Computed values

trigonal RbPd$_{2}$Se$_{3}$ in P$\bar{3}$m1 by r2SCAN with independent particles and HSE06's gap => theoretical maximum solar cell efficiency for a film 50 nm thick 24.0 %
orthorhombic YbBiSb in Cmcm by PBE => mass density 9.65 g/cm^3, formation energy with respect to competing phases 19 meV per atom, E$_{coh}$ per atom 2.89 eV atom⁻¹, DOS at the Fermi level 0.57 per eV per atom
BaIn2Ga2 in I4/mmm by r2SCAN => mass density 6.50 g/cm^3, formation energy with respect to competing phases 1 meV per atom, E$_{coh}$ per atom 3.01 eV atom⁻¹, DOS at the Fermi level 0.19 per eV per atom
forsterite (Mg2SiO4) in Pnma by HSE06 => optical permittivity ε$_{opt}$ 2.68, wavenumber of the lowest optical phonon at the Γ point 99 cm-1, highest optical phonon frequency for q → 0 including the nonanalytic term 1082 cm-1
orthorhombic KCaRh$_{4}$As$_{4}$ in Cmmm by r2SCAN, from the optical spectrum => free-carrier plasma energy 3.54 eV
PdBr2 in C2/m by r2SCAN+rVV10 => E$_{form}$ -0.37 eV atom⁻¹ [observed: PdBr2 (P21/c): formation enthalpy = -104.2 kJ/mol (298 K)]
trigonal Li$_{2}$Ru$_{4}$RhIr in P3m1 by r2SCAN => average volume per atom 13.6 Å³/atom
Bi-2201 (Sr$_{2}$Bi$_{2}$CuO$_{6}$) in I4/mmm by r2SCAN, for the best-conducting or the mean polarisation => first plasmon energy E$_{p}$ (best-conducting or mean polarisation) 1.43 eV
rhombohedral CaPb$_{2}$TeO$_{6}$ in R$\bar{3}$ by HSE06 => theoretical bandgap energy 4.29 eV
monoclinic scandium monocarbide in C2/m by r2SCAN => mass density 3.61 g/cm^3, formation energy with respect to competing phases 58 meV per atom, E$_{coh}$ per atom 6.36 eV atom⁻¹, DOS at the Fermi level 0.30 per eV per atom [observed: ScC (Fm-3m): density = 3.59 g/cm³]
HgCdO2 in C2/m by r2SCAN+D4 => minimum optical vibrational frequency 76 cm-1, highest optical phonon frequency for q → 0 including the nonanalytic term 690 cm-1, total width of the hyperbolic bands 224 cm-1, wavenumber of the lowest infrared-active vibration 76 cm-1
monoclinic TlAsTe$_{2}$ in Cc by r2SCAN => average volume per atom 35.3 Å³/atom
orthorhombic gallium monoxide in Imm2 by r2SCAN+rVV10 => magnetic moment 0.00 μB per atom
irarsite (IrAsS) in P213 by r2SCAN+rVV10 => E$_{form}$ -0.71 eV atom⁻¹
anatase hafnia, temperature: 300 by PET-OMAD => MLIP-BTE lattice thermal conductivity κ$_{L}$ in the best-conducting direction at room temperature 17.38 W m⁻¹ K⁻¹, smallest eigenvalue of κ$_{lat}$ (ML potential, phonon BTE, T = 300 K) 9.10 W m⁻¹ K⁻¹, κ$_{L}$ anisotropy (max/min) at room temperature from the phonon BTE with an ML potential 1.91, average lattice thermal conductivity without isotope scattering at room temperature from the Boltzmann transport equation with a machine-learned interatomic potential 14.67 W m⁻¹ K⁻¹, average phonon linewidth as a percentage of frequency at room temperature from a BTE calculation with a machine learning potential (MLP) 1.6 %, phonon mean free path at 50% cumulative lattice thermal conductivity at room temperature (BTE, machine-learning potential) 32.8 nm
tetragonal YTiGe in P4/nmm by r2SCAN => magnetic moment 0.16 μB per atom
cubic SrAuAl in P2$_{1}$3 by PBEsol with the coupling to phonons => linear specific heat coefficient 2.28 mJ/(mol K²)
LaThBe2Si2 in P-3m1 by r2SCAN => mass density 6.22 g/cm^3, formation energy with respect to competing phases -3 meV per atom, E$_{coh}$ per atom 5.12 eV atom⁻¹, DOS at the Fermi level 0.44 per eV per atom
Mg3ZrHg5 in I4mm by PBEsol, at 300 K with vibrations => PBEsol volume at room temperature including vibrational effects 20.84 Å³/atom
tetragonal HfZr$_{2}$Zn in P4/mmm by PBEsol => mass density 8.82 g/cm^3, DOS at the Fermi level 1.12 per eV per atom
Ga3S4 in Pnnm by r2SCAN => total (electronic + ionic) dielectric constant 9.4
CNOF5 in Pm by rev-vdW-DF2 => theoretical bandgap energy 3.31 eV
D022 TaPt$_{3}$ in I4/mmm by PBEsol => electrical resistivity of a square nanowire 8 nm wide at room temperature 21.6 uOhm cm
Cs3GaWO6 in P1 by r2SCAN, of the electrons alone, at long wavelengths => refractive index (RI) 1.601, birefringence magnitude 0.034
orthorhombic MgZn$_{2}$P$_{2}$ in Pmn2$_{1}$ by r2SCAN => E$_{form}$ -0.45 eV atom⁻¹
PbBiO2Br in P4/mmm by r2SCAN => magnetic moment 0.00 μB per atom
trigonal KCu$_{2}$S$_{2}$ in P$\bar{3}$m1 by r2SCAN, for the best-conducting or the mean polarisation => first plasmon energy E$_{p}$ (best-conducting or mean polarisation) 1.73 eV
tetragonal potassium azide, temperature: 300 by self-consistent phonons (a learned potential corrected by PBEsol, on DFT's structure as the potential relaxed it when warm) => lowest static phonon frequency in the superlattice at room temperature (SCPH, PBEsol-corrected potential) 43 cm-1, static ω$_{min}$ of the cell-doubling modes (SCPH, 300 K, PBEsol-corrected potential) 61 cm-1, static frequency ω of the lowest-lying q = 0 optical phonon at room temperature by SCPH on a PBEsol-corrected potential 86 cm-1, lattice anharmonicity σ from SCPH at room temperature, structure optimised using a machine-learned force field with a PBEsol correction 0.29, atomic volume at room temperature from SCPH with a PBEsol-corrected machine-learning potential 16.98 Å³/atom, SCPH phonon free energy at room temperature using a machine-learned potential corrected to PBEsol 47.7 meV per atom [observed: volume = 16.62 Å³/atom (diffraction)]
orthorhombic Ca$_{4}$PdAs$_{2}$ in Cmmm by r2SCAN+rVV10 => average volume per atom 30.4 Å³/atom
hexagonal Zr$_{5}$Ir$_{3}$H in P6$_{3}$/mcm by PBEsol => average linear CTE at room temperature from full quasi-harmonic PBEsol calculations 10.0 ppm/°C, PBEsol thermal expansion mode cancellation ratio −α$_{neg}$/α$_{pos}$ at room temperature 0.0 %
phenakite-type beryllium phosphorus nitride by optB86b-vdW => mass density 3.22 g/cm^3, formation energy with respect to competing phases -119 meV per atom
tetragonal Mg$_{4}$Pd$_{2}$Cu$_{3}$In in P4/mmm by a learned potential, at 300 K with vibrations, on a structure that the potential relaxed and DFT didn't => volume at room temperature from a machine-learned potential including vibrational effects 15.94 Å³/atom